Simulation summary

We ran PBE+D3(BJ) on Mg2BiCl in R3m (remark: without LO-TO splitting) and found that its highest optical phonon frequency at Γ is 274 1/cm.

When molybdenum diselenide (MoSe2) in Pa-3 is calculated with DFT-PBEsol, the magnetization M is 0.62 μ_B/atom.

When a sheet of InTe (on the lattice of InSe) is calculated with DFT-PBE (remark: without LO-TO splitting), the highest optical phonon frequency at Γ is 217 1/cm.

When ordered Hf0.875Zr0.125C in C2/m (at p = 5 GPa) is calculated with DFT (LDA), the atomic volume is 11.8 Å³ per atom.

When cubic NaTaO3 in Pm-3m (at 4 GPa) is calculated with LDA+SOC (remark: doubtful), the harmonic mean of the directional hole effective masses is 1.579 m_0.

We ran PBE+D3(BJ) on MoTaS2Se2 in P3m1 and found that its atomic volume is 19.3 Å³ per atom.

When ordered Ga0.5Al0.5P in P3m1 is calculated with revPBE, the electron effective mass is 0.15 m_0.

When ordered Mg0.5Zn0.5O in P3m1 (ε_biax = -3% in the (10-10) plane) is calculated with rigid-ion Morse (force field), the atomic volume is 8.9 Å³ per atom.

We ran DFT-r2SCAN on NiNbHf2Si4 in Pm and found that its DOS near EF (about ±0.2 eV) is 0.445 states/eV per atom.

We ran PBE+D3(BJ) on ReTaS3Se in P3m1 and found that its formation enthalpy is -0.75 eV/atom.

When Sn4GePb7 in Cm is calculated with DFT-r2SCAN, the ρ is 7.270 g/cc, the ⟨dNN⟩ is 2.864 Å, the lattice parameter a is 20.76 Å, the b-axis length is 4.738 Å, the lattice constant c is 9.535 Å and the β angle of the conventional unit cell is 103.3 deg.

We ran DFT-PBEsol on TiP2S6 in Fdd2 and found that its atomic volume is 25.7 Å³ per atom. Experiment gives TiP2S6 (Fdd2) a volume of 24.13 Å³/atom (diffraction).

We ran DFT-PBEsol on magnesium orthosilicate (Mg2SiO4) in P-3m1 (uniaxially strained by +2% along [0001]) (remark: without LO-TO splitting) and found that its highest optical phonon frequency at Γ is 931 1/cm. Experiment gives unstrained Mg2SiO4 (Fd-3m) a highest zone-centre phonon of 834 cm⁻¹ (Raman).

When Cu3Co3Fe2 in P4mm (ε_biax = +3.6% in the (001) plane) is calculated with PBE+D2, the DOS near EF (about ±0.2 eV) is 0.788 states/eV per atom, the spin polarisation in the vicinity of the Fermi level is -61.75 % and the largest atomic spin magnetic moment is 2.765 μB.

When BiAgCs2IBr5 in I4mm is calculated with DFT-PBEsol, the electron effective mass is 0.26 m_0.

When Zn3GaAlO6 in R3m (-1.5% uniaxial strain along [0001]) is calculated with DFT-PBE, the harmonic mean of the directional hole effective masses is 1.145 m_0.

When ordered Sn0.5Si0.5O2 in P2 (ε_biax = -1.6% in the (100) plane) is calculated with DFT-PBE, the strain energy Es is 1.790 meV atom⁻¹ and the mean in-plane stress (negative in compression) is -0.951 GPa.

We ran RPBE on CuCo in Pmmn and found that its DOS near EF (about ±0.2 eV) is 0.867 states/eV per atom, its spin polarisation in the vicinity of the Fermi level is -60.26 % and its largest atomic spin magnetic moment is 1.554 μB.

We ran MACE-MPA-0 (machine-learned potential) on InAuAgPd3 in P3m1 and found that its elastic stiffness constant C11 is 191.6 GPa, its elastic stiffness constant C12 is 100.6 GPa, its elastic stiffness constant C13 is 70.93 GPa, its elastic stiffness constant C33 is 223.3 GPa and its elastic stiffness constant C44 is 20.68 GPa.

We ran vdW-DF-C09 on wurtzite indium phosphide in P63mc and found that its polycrystalline shear modulus in the Voigt-Reuss-Hill approximation is 29.47 GPa, its Hill-averaged Young's modulus is 76.67 GPa, its elastic stiffness constant C11 is 107.0 GPa, its elastic stiffness constant C12 is 47.98 GPa and its elastic stiffness constant C13 is 35.66 GPa. In the lab, InP (F-43m) shows a shear modulus of 34.3 GPa (isotropic average of measured elastic constants) and a Young's modulus of 89 GPa.

We ran DFT-PBE on Ti2ZrPb3O9 in P4mm (uniaxially strained by +2% along [110]) and found that its electron effective mass is 0.94 m_0.

When BiFe2AlO6 in R3 (+3.6% shear strain between [1-100] and [0001]) is calculated with DFT-HSE06, the calculated direct gap Eg,dir is 2.588 eV and the largest atomic spin magnetic moment is 4.136 μB.

We ran DFT (LDA) on chromium(II) bromide (CrBr2) in C2/m (at p = 6 GPa) (remark: not the ground state; doubtful) and found that its largest atomic spin magnetic moment is 3.260 μB.

When MgGa2H8 in P-3m1 is calculated with DFT-PBEsol, the calculated direct gap Eg,dir is 3.881 eV.

We ran PBE+D3(BJ) on ordered P2Se0.5S2.5 in Cm and found that its lattice parameter a is 12.69 Å, its b-axis length is 3.417 Å, its lattice constant c is 8.816 Å, its ρ is 3.159 g/cc, its ⟨dNN⟩ is 2.236 Å and its β angle of the conventional unit cell is 92.31 deg.

When BiMnS2Cl in C2/m (+3% biaxial strain parallel to (001), zero out-of-plane strain) is calculated with SevenNet-0 (machine-learned potential), the strain energy Es is 10.46 meV atom⁻¹ and the mean in-plane stress (negative in compression) is 2.251 GPa.

When Co9FeMn2 in P4/mmm is calculated with WC, the DOS near EF (about ±0.4 eV) is 1.532 states/eV per atom, the spin polarisation in the vicinity of the Fermi level is -14.83 % and the largest atomic spin magnetic moment is 2.590 μB.

When FePtAs in P-62m is calculated with DFT-PBE, the DOS near EF (about ±0.2 eV) is 1.028 states/eV per atom, the spin polarisation in the vicinity of the Fermi level is -68.08 % and the largest atomic spin magnetic moment is 2.745 μB.

When NbWS4 in Cm (+1.6% uniaxial strain along [001]) is calculated with PBE+D3(BJ), the lattice parameter a is 11.91 Å, the b-axis length is 3.220 Å, the lattice constant c is 5.701 Å, the ρ is 6.237 g/cc, the ⟨dNN⟩ is 2.422 Å and the minimum distance from W to its nearest neighbors is 2.416 Å.

When zincblende boron nitride (uniaxially strained by -1.5% along [111]) is calculated with DFT-r2SCAN, the calculated direct gap Eg,dir is 9.397 eV. Measurements on BN (hexagonal (layered), P63/mmc) find a smallest direct gap of 6.42 eV (film, 300 K, photocurrent excitation spectroscopy).

We ran DFT-PBEsol on NbRu in P4/mmm (at 3 GPa) and found that its lattice parameter a is 3.018 Å, its lattice constant c is 3.353 Å, its ρ is 10.54 g/cc, its ⟨dNN⟩ is 2.714 Å, its minimum distance from Ru to its nearest neighbors is 2.714 Å and its longest Ru bond length in the first coordination shell is 3.353 Å. In the lab, NbRu (P4/mmm) at ambient pressure shows a = 3.053, c = 3.408 Å (diffraction).

We ran MACE-MPA-0 (machine-learned potential) on NbRuO4 in Cmmm (uniaxially strained by +3.6% along [100]) and found that its atomic volume is 11.9 Å³ per atom.